Computed values

When MgZnSe2 (P3m1) (+4.5% uniaxial strain along [0001]) is calculated with HSE06@PBE, the computed Eg is 2.43 eV.
We ran PBEsol on Ti2VNi3 (R-3m) (-1% uniaxial strain along [1-100]) and found that its density of electronic states g(E) within roughly 0.2 eV on either side of the Fermi level is 1.323 states/eV per atom, its strain-induced change in total energy is 0.946 meV atom⁻¹ and its σ (uniaxial, tension positive) is -2.545 GPa.
Experiment gives C10H10Br4 (P21/c) a volume of 12.87 Å³/atom (298 K, diffraction). When C10H10Br4 (P21/c) is calculated with rVV10, the volume per atom is 12.3 Å³/atom.
We ran HSE06 on TaNb3As4Se4 (C2) (at 2.5 GPa) and found that its computed Eg is 0.00 eV.
When AuTePSe (R3m) is calculated with HSE06, the computed Eg is 0.28 eV.
When Ba3Sr2ZnO6 (C2) is calculated with PBEsol, the me* is 0.34 m_0.
When C2H9N11O8 (C2/c) is measured, a = 11.682, b = 8.145, c = 13.002 Å (single crystal, 85 K, single-crystal X-ray diffraction, on the paper's own axes). We ran r2SCAN+D3(BJ) on C2H9N11O8 (C2/c) (at 0.5 GPa) (remark: doubtful: two programs disagree under rVV10) and found that its cell length c is 12.48 Å.
We ran PBEsol on V3Mn4Si (R-3m) and found that its E_f is -0.47 eV atom⁻¹.